BEEF-vdW predicts that CdNbPt$_2$ (P4/mmm) has an atomic volume of 17 Å3/atom.

r²SCAN+rVV10 gives fluorite-type PtSn2 (Fm-3m) an atomic volume of 22 Å3/atom. In the lab, it shows a volume of 22.19 Å³/atom (diffraction).

PBEsol predicts that In$_3$AlSb$_2$As$_2$ (C2) (at 2 GPa) has an atomic volume of 29 Å3/atom.

PBEsol gives hexagonal La2O3 (P-3m1) an atomic volume of 16 Å3/atom. In the lab, La2O3 (Ia-3) shows a volume of 18.62 Å³/atom (diffraction).

PBEsol predicts that SnGe (P-3m1) has an atomic volume of 29 Å3/atom.

r²SCAN+D3(BJ) predicts that In4SiGe3O14 (R-3m) has an atomic volume of 10 Å3/atom.

PBEsol gives MnAs$_4$ (P$\bar{1}$) an atomic volume of 18 Å3/atom.

r²SCAN+rVV10 predicts that AlN (F-43m) (-2% uniaxial strain along [110]) has an atomic volume of 10 Å3/atom. When unstrained AlN (P63mc) is measured, the volume is 10.43 Å³/atom (diffraction).

PBEsol predicts that BeCu$_2$BrCl$_3$ (Cm) (-1.6% biaxial strain in the (010) plane) has an atomic volume of 20 Å3/atom.

r²SCAN+SOC predicts that MgLaAg$_2$ (R$\bar{3}$m) has an atomic volume of 24 Å3/atom.

AM05 gives Ti$_4$AuZnC$_2$ (P$\bar{6}$m2) an atomic volume of 13 Å3/atom.

r2SCAN predicts that SrMg$_3$S$_4$ (P4/mmm) has an atomic volume of 21 Å3/atom.